First-principles data

With r2SCAN+rVV10, we obtain for the CsGaIn$_{5}$Pt$_{3}$ (001) surface (Pmmn) a surface energy of 0.1 J/m2.
With r2SCAN meta-GGA, we obtain for CuGa$_{3}$Nd$_{2}$ (Imm2) a bulk modulus of 79 GPa.
With HSE06 hybrid DFT, we obtain for HgLi$_{2}$SnTe$_{4}$ (I-4) a theoretical band gap of 1.7 eV.
With HSE06 hybrid DFT, we obtain for GeSe (Pca2$_{1}$) a theoretical least direct gap of 1.14 eV. As measured, GeSe (orthorhombic layered, Pnma) has a smallest direct gap of 1.21 eV (300 K, photoreflectance).
Calculations on the GaRu$_{2}$V (331) surface (Fm-3m) with r2SCAN+rVV10 yield a surface energy of 3.2 J/m2.
With r2SCAN+rVV10, we obtain for MgRhSb (F-43m) a magnetic moment of 0.0 μB/atom.
With r2SCAN+rVV10, we obtain for AlKTa$_{4}$Te$_{4}$ (P4/m) a shear modulus of 11 GPa and a Young's modulus of 27 GPa.
Calculations on the lambda-O$_{5}$Ta$_{2}$ (110) surface with r2SCAN meta-GGA yield an ionization potential of 6.8 eV.